## CsTe2O6 in R-3m
HSE06 results
calculated least direct gap: 1.55 eV
observed: band gap 1.36 eV (powder, diffuse reflectance)

## CuHg2AlTe4 in Pmn21
AMSET without the carriers' screening of phonons (r2SCAN's bands fitted to HSE06's, with spin-orbit coupling) results
peak power factor with electrons at 600 K by AMSET along the best axis: 6.2 μW/(cm K²)
conductivity with 10¹⁹ electrons per cm³ at 600 K by AMSET: 370 S/cm
mobility with 10¹⁹ electrons per cm³ at 600 K by AMSET: 231 cm²/(V s)

## SrFe$_{2}$As$_{2}$ (Sr-122) in I4/mmm
r2SCAN results
calculated band gap: 0.0 eV

## CdZn4Se5 in I-4m2, (100) surface
r2SCAN results
surface energy: 0.4 J/m2